Compound	Space group	Case	Method	Remark	Result	measured
TaVP2	P4/mmm	-	PET-OMat-S (machine-learned potential)	not the ground state	cell volume per atom 16 Å³ per atom	-
cubic BaO3Zr	Pm-3m	relaxed from orthorhombic Amm2	DFT-LDA	-	calculated band gap Eg 3.2 eV	band gap = 5.0 eV (perovskite, powder, optical spectroscopy)
GaInN4Sc2	P3m1	P3m1 ordering, 40% unlike pairs	MACE-MPA-0 (machine-learned potential)	-	cell volume per atom 14 Å³ per atom	-
Ba2O6RuV	P4/mmm	-	PET-OMat-S (machine-learned potential)	-	Hill-averaged shear modulus GH 88.42 GPa; Hill-averaged Young's modulus 223.1 GPa; c11 247.4 GPa; c12 111.9 GPa; c13 98.12 GPa; c33 296.0 GPa	-
C5Si4Sn	R3m	-	PET-OMat-S (machine-learned potential)	-	bulk modulus 179 GPa	-
ferroelectric LiO3Ta	R3c	+1.2% (0001) biaxial strain	PBEsol0	-	calculated direct band gap 6.032 eV	unstrained LiO3Ta (R3c): smallest direct gap = 4.9 eV (298 K)
AsSbSeTe2	Imm2	-	r²SCAN	-	crystal density 6.185 g/cm^3; average nearest-neighbor distance ⟨dNN⟩ 2.844 Å; lattice parameter along the a axis 4.098 Å; unit cell dimension b 6.152 Å; c-axis lattice parameter 22.61 Å; ⟨dNN⟩ (As site, 6-fold coordination) 3.008 Å	-
AlO6Pb2Ta	P4/mmm	-	MACE-MPA-0 (machine-learned potential)	-	lowest q = 0 optical phonon frequency ν_opt (minus sign if imaginary) -44.07 cm⁻¹	-